TlBiS2 (thallium bismuth disulfide) (R-3m)
functional: PET-OMAD-S (machine-learned potential)
polycrystalline shear modulus in the Voigt-Reuss-Hill approximation: 21.74 GPa
polycrystalline Young's modulus (Hill): 55.82 GPa
C11: 77.81 GPa
C12: 23.84 GPa
C13: 31.87 GPa
C33: 57.87 GPa

zinc-blende InP (F-43m)
functional: GGA-PBEsol
polycrystalline shear modulus in the Voigt-Reuss-Hill approximation: 32.03 GPa
polycrystalline Young's modulus (Hill): 82.80 GPa
C11: 94.40 GPa
C12: 52.69 GPa
C44: 42.69 GPa
measured: shear modulus 33 GPa, Young's modulus 93.8 GPa (zincblende, isotropic polycrystal average), C11 101.1 GPa (298 K), C12 57.6 GPa (cubic ZnS structure), C44 45.6 GPa (zincblende, 300 K)

MgZnSe2 (P3m1)
functional: PET-MAD-S 1.6 (machine-learned potential)
polycrystalline shear modulus in the Voigt-Reuss-Hill approximation: 21.58 GPa
polycrystalline Young's modulus (Hill): 56.98 GPa
C11: 83.25 GPa
C12: 38.99 GPa
C13: 33.30 GPa
C33: 97.32 GPa

rock-salt CsBr (Fm-3m)
functional: PET-OMAD-S (machine-learned potential)
polycrystalline shear modulus in the Voigt-Reuss-Hill approximation: 5.51 GPa
polycrystalline Young's modulus (Hill): 14.36 GPa
C11: 28.60 GPa
C12: 3.80 GPa
C44: 2.98 GPa
Hill-averaged Poisson ratio: 0.302
measured: CsBr (Pm-3m): shear modulus 8.6 GPa, Young's modulus 22.2 GPa (polycrystal, 300 K, Hill average computed from single-crystal elastic constants); CsBr (cubic, Pm-3m): Poisson's ratio 0.26 (polycrystal, 293 K)

B1 rubidium hydride
functional: PET-OMAD-S (machine-learned potential)
polycrystalline shear modulus in the Voigt-Reuss-Hill approximation: 9.05 GPa
polycrystalline Young's modulus (Hill): 22.69 GPa
C11: 30.85 GPa
C12: 7.51 GPa
C44: 7.63 GPa
Hill-averaged Poisson ratio: 0.253

TaRuN (P4/nmm)
functional: PET-OMAD-S (machine-learned potential)
polycrystalline shear modulus in the Voigt-Reuss-Hill approximation: 154.2 GPa
polycrystalline Young's modulus (Hill): 395.4 GPa
C11: 511.1 GPa
C12: 274.3 GPa
C13: 190.9 GPa
C33: 420.4 GPa

SrAl2Si2 (P-3m1)
functional: PET-OMAD-S (machine-learned potential)
polycrystalline shear modulus in the Voigt-Reuss-Hill approximation: 35.17 GPa
polycrystalline Young's modulus (Hill): 87.66 GPa
C11: 116.0 GPa
C12: 36.54 GPa
C13: 32.24 GPa
C33: 88.86 GPa

Mo (molybdenum), P = 2.5 GPa
functional: PET-OMAD-S (machine-learned potential)
polycrystalline shear modulus in the Voigt-Reuss-Hill approximation: 94.91 GPa
polycrystalline Young's modulus (Hill): 254.7 GPa
C11: 437.9 GPa
C12: 183.6 GPa
C44: 77.92 GPa
Hill-averaged Poisson ratio: 0.342
measured: Mo (Im-3m) at ambient pressure: shear modulus 126 GPa (polycrystal, 293 K), C12 176 GPa (single crystal, 293 K, ultrasonic), Poisson's ratio 0.32; Mo (bcc, Im-3m) at ambient pressure: Young's modulus 329 GPa, C11 450 GPa, C44 110 GPa

zircon-type scandium(III) phosphate
functional: PET-OMAD-S (machine-learned potential)
polycrystalline shear modulus in the Voigt-Reuss-Hill approximation: 83.70 GPa
polycrystalline Young's modulus (Hill): 213.4 GPa
C11: 274.4 GPa
C12: 39.86 GPa
C13: 114.0 GPa
C33: 392.1 GPa

SrHCl (strontium hydride chloride) (P4/nmm)
functional: GGA-PBEsol
polycrystalline shear modulus in the Voigt-Reuss-Hill approximation: 26.00 GPa
polycrystalline Young's modulus (Hill): 65.11 GPa
C11: 82.29 GPa
C12: 23.17 GPa
C13: 30.65 GPa
C33: 61.86 GPa

zinc-blende ZnS (F-43m), +2% biaxial strain in the (001) plane
functional: GGA-PBEsol
polycrystalline shear modulus in the Voigt-Reuss-Hill approximation: 34.33 GPa
polycrystalline Young's modulus (Hill): 89.32 GPa
strain energy per atom: 3.608 meV/atom
Hill-averaged Poisson ratio: 0.301
longitudinal wave velocity of the polycrystalline aggregate: 5.379 km/s
measured: unstrained ZnS (F-43m): Young's modulus 74.5 GPa (Cleartran), Poisson's ratio 0.28 (multispectral grade); unstrained ZnS (cubic, F-43m): shear modulus 33 GPa (293 K, polycrystal average from single-crystal data); unstrained ZnS (sphalerite, F-43m): longitudinal speed of sound 5.38 km/s (isotropic polycrystal average)

ZnSe (zinc monoselenide) (Cmc2_1)
functional: GGA-PBEsol
polycrystalline shear modulus in the Voigt-Reuss-Hill approximation: 27.93 GPa
polycrystalline Young's modulus (Hill): 73.27 GPa
Hill-averaged Poisson ratio: 0.312
longitudinal wave velocity of the polycrystalline aggregate: 4.370 km/s
isotropic aggregate VS: 2.286 km/s
θD^el: 270.0 K
measured: ZnSe (F-43m): shear modulus 29 GPa (polycrystal, 298 K), Poisson's ratio 0.29, longitudinal speed of sound 4.37 km/s, transverse speed of sound 2.46 km/s, Debye temperature 273 K (from elastic constants, from measured elastic constants); ZnSe (cubic, F-43m): Young's modulus 67.2 GPa

AlSb (F-43m), +1.5% biaxial strain in the (001) plane
functional: GGA-PBEsol
polycrystalline shear modulus in the Voigt-Reuss-Hill approximation: 28.93 GPa
polycrystalline Young's modulus (Hill): 72.91 GPa
strain energy per atom: 3.110 meV/atom
half-trace of the in-plane stress tensor (compression negative): 1.146 GPa
Hill-averaged Poisson ratio: 0.260
measured: unstrained AlSb (F-43m): Poisson's ratio 0.268 (isotropic average of measured elastic constants); unstrained AlSb (zincblende, F-43m): shear modulus 31.1 GPa (isotropic polycrystal average), Young's modulus 79.4 GPa (isotropic polycrystal average)

Ta2RuCu (I4/mmm)
functional: PET-OMAD-S (machine-learned potential)
polycrystalline shear modulus in the Voigt-Reuss-Hill approximation: 57.25 GPa
polycrystalline Young's modulus (Hill): 157.8 GPa
C11: 246.5 GPa
C12: 190.1 GPa
C13: 194.2 GPa
C33: 309.4 GPa

NbAsP (Cm)
functional: PET-OMAD-S (machine-learned potential)
polycrystalline shear modulus in the Voigt-Reuss-Hill approximation: 81.38 GPa
polycrystalline Young's modulus (Hill): 203.2 GPa
frequency of the highest optical mode at Γ in the computed cell: 353.5 1/cm
energy of mixing ΔE_mix (reference states: NbAs2 and NbP2, both in space group C2/m): 14.95 meV/atom
Hill-averaged Poisson ratio: 0.248
longitudinal wave velocity of the polycrystalline aggregate: 6.075 km/s

3C-carborundum (F-43m), +2% axial strain in the [001] direction
functional: GGA-PBEsol
polycrystalline shear modulus in the Voigt-Reuss-Hill approximation: 184.7 GPa
polycrystalline Young's modulus (Hill): 430.1 GPa
strain energy per atom: 4.080 meV/atom
tension-positive uniaxial stress: 6.579 GPa
Hill-averaged Poisson ratio: 0.164
measured: unstrained SiC (3C, F-43m): Young's modulus 410 GPa (polycrystal); unstrained SiC (zinc blende (3C, beta), F-43m): shear modulus 192 GPa (quoted earlier experiment); unstrained SiC (β, F-43m): Poisson's ratio 0.17

Hf2RuC (P6_3/mmc)
functional: MACE-MPA-0 (machine-learned potential)
polycrystalline shear modulus in the Voigt-Reuss-Hill approximation: 73.74 GPa
polycrystalline Young's modulus (Hill): 192.5 GPa
C11: 271.0 GPa
C12: 100.5 GPa
C13: 99.53 GPa
C33: 349.4 GPa

bcc elemental chromium
functional: PET-OMAD-S (machine-learned potential)
polycrystalline shear modulus in the Voigt-Reuss-Hill approximation: 92.89 GPa
polycrystalline Young's modulus (Hill): 247.6 GPa
C11: 429.6 GPa
C12: 155.4 GPa
C44: 71.24 GPa
Hill-averaged Poisson ratio: 0.333
measured: shear modulus 115 GPa (handbook value), Young's modulus 279 GPa (293 K), C11 350 GPa (bcc), C12 67.8 GPa (single crystal, 300 K), C44 100 GPa (bcc, single crystal, 300 K, adiabatic), Poisson's ratio 0.21 (293 K)

AuCu2 (Fd-3m)
functional: PET-OMAD-S (machine-learned potential)
polycrystalline shear modulus in the Voigt-Reuss-Hill approximation: 42.64 GPa
polycrystalline Young's modulus (Hill): 117.5 GPa
C11: 199.8 GPa
C12: 140.1 GPa
C44: 54.17 GPa
Hill-averaged Poisson ratio: 0.378

CaZn2P2 (P-3m1)
functional: PET-OMAD-S (machine-learned potential)
polycrystalline shear modulus in the Voigt-Reuss-Hill approximation: 44.42 GPa
polycrystalline Young's modulus (Hill): 110.5 GPa
C11: 150.5 GPa
C12: 39.54 GPa
C13: 39.87 GPa
C33: 113.3 GPa

CsRbBr2 (P4/mmm)
functional: PET-OMAD-S (machine-learned potential)
polycrystalline shear modulus in the Voigt-Reuss-Hill approximation: 6.05 GPa
polycrystalline Young's modulus (Hill): 15.51 GPa
frequency of the highest optical mode at Γ in the computed cell: 88.70 1/cm
energy of mixing ΔE_mix (reference states: RbBr and CsBr, both in space group Fm-3m): 8.922 meV/atom
Hill-averaged Poisson ratio: 0.282
longitudinal wave velocity of the polycrystalline aggregate: 2.353 km/s

NbW3 (P4/mmm)
functional: PET-MAD-S 1.6 (machine-learned potential)
polycrystalline shear modulus in the Voigt-Reuss-Hill approximation: 102.8 GPa
polycrystalline Young's modulus (Hill): 263.3 GPa
C11: 335.3 GPa
C12: 134.0 GPa
C13: 131.5 GPa
C33: 342.8 GPa

rock-salt AgCl (Fm-3m)
functional: GGA-PBEsol
polycrystalline shear modulus in the Voigt-Reuss-Hill approximation: 7.78 GPa
polycrystalline Young's modulus (Hill): 22.33 GPa
C11: 77.87 GPa
C12: 46.17 GPa
C44: 4.62 GPa
measured: shear modulus 8.1 GPa (rock salt, 300 K, Hill average of single-crystal constants, ultrasonic pulse), Young's modulus 20 GPa, C11 60.1 GPa (single crystal, 293 K, ultrasonic), C12 36.2 GPa (single crystal, 293 K, ultrasonic), C44 6.25 GPa (single crystal, 293 K, ultrasonic)

CdHg3S4 (P-43m)
functional: PET-OMAD-S (machine-learned potential)
polycrystalline shear modulus in the Voigt-Reuss-Hill approximation: 15.06 GPa
polycrystalline Young's modulus (Hill): 41.64 GPa
frequency of the highest optical mode at Γ in the computed cell: 274.8 1/cm
energy of mixing ΔE_mix (reference states: HgS and CdS, both in space group F-43m): 2.313 meV/atom
Hill-averaged Poisson ratio: 0.382
longitudinal wave velocity of the polycrystalline aggregate: 3.373 km/s